First-principles data

PET-OMat-S (machine-learned potential) predicts that YInAl$_4$N$_6$ in Cm, #8 has a volume per atom of 12.4 Å^3/atom.
r2SCAN meta-GGA gives rock-salt SnSe in Fm-3m a volume per atom of 27.0 Å^3/atom. As measured, SnSe (Fm-3m) has a volume of 27.27 Å³/atom (diffraction).
GGA-PBE gives HfV$_2$TiO$_8$ in Cmm2, #35 a volume per atom of 11.0 Å^3/atom.
PET-OMat-S (machine-learned potential) predicts that Co2ZrSi2 in I4/mmm has a volume per atom of 13.6 Å^3/atom.
PBE+U gives Pb$_3$HfZrTiO$_9$ in P3m1, #156 a volume per atom of 14.2 Å^3/atom.
GGA-PBE gives Co$_2$NiSi$_6$ in P$\bar{3}$m1, #164 a volume per atom of 12.9 Å^3/atom.
GGA-PBE predicts that half-Heusler lithium zinc phosphide has a volume per atom of 15.9 Å^3/atom. As measured, LiZnP (F-43m) has a volume of 16.08 Å³/atom (diffraction).
r2SCAN meta-GGA gives InGaAlAs3 in P3m1 a volume per atom of 24.6 Å^3/atom.
GGA-PBE predicts that Zn$_2$Ge$_2$As$_3$P in C2, #5 has a volume per atom of 22.7 Å^3/atom.
GGA-PBE predicts that YHO2 in Pmn21 has a volume per atom of 11.7 Å^3/atom.
GGA-PBE predicts that MgSc$_4$In$_2$HfO$_{12}$ in C2, #5 has a volume per atom of 14.5 Å^3/atom.
rev-vdW-DF2 gives TiMoTe$_4$ in Pmn2$_1$, #31 a volume per atom of 25.5 Å^3/atom.